[GGA-PBEsol] γ-yttrium pyrosilicate(010) surface, 5.4 Å thick film: EA = 2.48 eV
[r2SCAN+D3(BJ)] ordered W0.5Mo0.5Te2 in No. 31, two-dimensional structure, 1L nanosheet: electronic density of states near the Fermi level (within about 0.2 eV) = 0.136 states/eV per atom
[GGA-PBEsol] ordered Ba0.5Sr0.25Ca0.25TiO3 in No. 139 (remark: doubtful): orientationally averaged effective hole mass (harmonic average) = 1.093 m_e
[MACE-MPA-0 (machine-learned potential)] NiAg2Al3 in No. 123, neutral antisite silver on the nickel sublattice, relative to the pure elements, supercell of 24 atoms: formation enthalpy = 1.79 eV
[GGA-PBEsol] ordered Mg0.125Zn0.875O in No. 156, neutral zinc vacancy defect (site 5 of 7), 48-atom simulation cell: mean radial shift ⟨Δr⟩ of the defect's first neighbours (negative if inward) = 0.236 Å, largest host-atom relaxation distance = 0.252 Å
[SevenNet-0 (machine-learned potential)] LaRhSi3(100) surface in No. 107, 8.6 Å thick film: E_surf = 0.94 J/m²
[WC] ordered In0.2Ga0.8As in No. 44 (remark: doubtful: the result may owe much to the strain of another method's geometry): calculated electronic band gap = 0.00 eV [experiment: In0.2Ga0.8As (alloy, F-43m): band gap 1.13 eV (film, 300 K, direct, epitaxial single crystal on (100) GaAs, n = 1e17 to 1e18 cm-3, electroreflectance)]
[r²SCAN] GaAlAs2 in Cm, (010) surface, 10.0 Å film: average nearest-neighbor distance ⟨dNN⟩ = 2.431 Å, slab thickness between the outermost nuclei = 8.407 Å, minimum distance between any two atoms = 2.394 Å
[r²SCAN] SrMg2Sb2 in No. 164, aluminum dopant on a magnesium site, sublattice concentration 1/12: a = 4.730 Å, unit-cell parameter c = 7.810 Å, ⟨d⟩ from the doped site to its 4 NNs = 2.793 Å, change in average atomic volume = -0.506 %
[GGA-PBE] TiNbC2(10-10) surface in No. 166, 5.4 Å thick film: work function = 3.98 eV
[r2SCAN+rVV10] Zr2TiSnN4Cl4 in Fmm2, neutral Zr interstitial, 36-atom cell, from the pure elements: formation enthalpy = -0.99 eV
[HSE06@PBE] hafnia (HfO2) in No. 61, (001) face, 15.1 Å thick film: calculated electronic band gap = 5.02 eV [experiment: bulk HfO2 (P21/c): band gap 5.9 eV]
[MS2] CoNiB in Fmmm, neutral Ni vacancy, under -2.4% of biaxial strain in the (100) plane ({001} on the underlying tetragonal axes), 24-atom cell, from the pure elements (remark: doubtful: it includes the strain energy of another functional's geometry): formation enthalpy = 1.32 eV
[r²SCAN] ordered Sc0.25In0.25Al0.5N in No. 82, germanium dopant on an indium site, sublattice concentration 1/4: a = 4.669 Å, unit-cell parameter c = 9.075 Å, ⟨d⟩ from the doped site to its 4 NNs = 1.990 Å, change in average atomic volume = -1.147 %
[GGA-PBEsol] PdZn3 in No. 187, neutral zinc vacancy defect (next to 3 Pd and 9 Zn), 36-atom simulation cell: electronic density of states near the Fermi level (within about 0.4 eV) = 0.373 states/eV per atom
[GGA-PBE] ordered Sn0.5Si0.5O2(100) surface in No. 31, 4.4 Å thick film: EA = 6.94 eV
[GGA-PBE] Cr3B4(100) surface in No. 71, 5.8 Å thick film (remark: doubtful): average nearest-neighbor distance ⟨dNN⟩ = 1.897 Å, slab thickness between the outermost nuclei = 4.619 Å, minimum distance between any two atoms = 1.716 Å
[r²SCAN] IrCu5Al4(010) surface in No. 12, 8.0 Å thick film: electronic density of states near the Fermi level (within about 0.2 eV) = 0.412 states/eV per atom
[HSE] MoSeTe, two-dimensional structure (remark: doubtful): ionization potential = 5.88 eV
[GGA-PBE] ordered Mg0.5Zn0.5Se0.25Te0.75 in No. 25 (remark: doubtful): static dielectric constant ε0 = 9.9
[MACE-MPA-0 (machine-learned potential)] ordered CdS0.5Se0.5(11-20) surface in No. 156, 8.4 Å thick film: E_surf = 0.24 J/m²
[DFT-LDA] CsTlSnF6 in No. 156: conduction-band effective mass = 1.44 m_e
[GGA-PBEsol] Cd3HgSeTe3 in R3m, (11-20) surface, 6.8 Å film: ionization potential = 5.23 eV
[GGA-PBE] Hf3NbO8 in Pmm2 (remark: doubtful): electronic density of states near the Fermi level (within about 0.4 eV) = 0.303 states/eV per atom